LDA predicts that Ge1 Si3 Ti2 Zr2 (space group No. 6) has a density of states within about 0.2 eV of the Fermi level of 0.326 states/eV per atom. PBE gives spinel cadmium chromium sulfide (space group No. 227) ((001) biaxial strain, ε = +2.25%) a lowest optical phonon at the zone centre (negative if imaginary) of 85.66 cm⁻¹. LDA gives Mo1 N1 Si1 Zr1 (space group No. 160) a lowest optical phonon at the zone centre (negative if imaginary) of 159.3 cm⁻¹. PET-OMat-S (machine-learned potential) predicts that ScAlN2 (space group P4/mmm) has a volume of 10.2 Å³/atom. PET-OMat-S (machine-learned potential) predicts that NaCl-type chromium monotelluride has a longitudinal speed of sound in a polycrystal of 3.859 km/s, a transverse speed of sound in a polycrystal of 2.027 km/s and an elastic Debye temperature of 235.6 K. MACE-MPA-0 (machine-learned potential) predicts that Ge1 Pd3 (space group No. 225) (under 15 GPa) has a volume of 14.2 Å³/atom. r2SCAN predicts that Cr1 Hf1 Ta2 W2 (space group No. 12) has a formation energy of 0.14 eV/atom. PBE predicts that Ni1 Ru11 (space group No. 187) has a density of states within about 0.4 eV of the Fermi level of 0.928 states/eV per atom. PET-OMAD-S (machine-learned potential) gives indium antimonide (InSb) (space group No. 59) (-3% strain applied along the [010] axis) (remark: doubtful) a volume of 26.8 Å³/atom. Experimentally, unstrained InSb (F-43m) has a volume of 33.85 Å³/atom (diffraction). PBEsol+D3(BJ) predicts that B1 potassium fluoride ((111) biaxial strain, ε = +3.6%) has a volume of 18.4 Å³/atom. Experiment gives unstrained KF (Fm-3m) a volume of 19.11 Å³/atom (diffraction). r2SCAN gives Ge1 Pt2 Si1 (space group No. 11) (remark: doubtful: it includes the strain energy of another functional's geometry) a formation energy of -0.59 eV/atom. PBEsol gives tausonite (strontium titanate) (under 7.5 GPa) an electron effective mass of 0.51 m_e. Measurements on SrTiO3 (Pm-3m) find an electron mass of 1.8 mₑ (roughly, a density-of-states mass, at light doping, below 9 K, from the electronic specific heat, on Nb-doped single crystals). PBE+U predicts that PbSn3O8 (space group Cmmm) has a computed band gap of 0.23 eV. PBE gives Al1 In1 N4 Sc2 (space group No. 8) an electron effective mass of 0.53 m_e. rev-vdW-DF2 predicts that Al3B3N4P2 (space group P3m1) has a density of states within about 0.4 eV of the Fermi level of 0.144 states/eV per atom. PBE predicts that Co1 Fe1 Li2 P2 (space group No. 115) ((001) biaxial strain, ε = +1%) has a strain normal to the (001) plane of -0.587 %.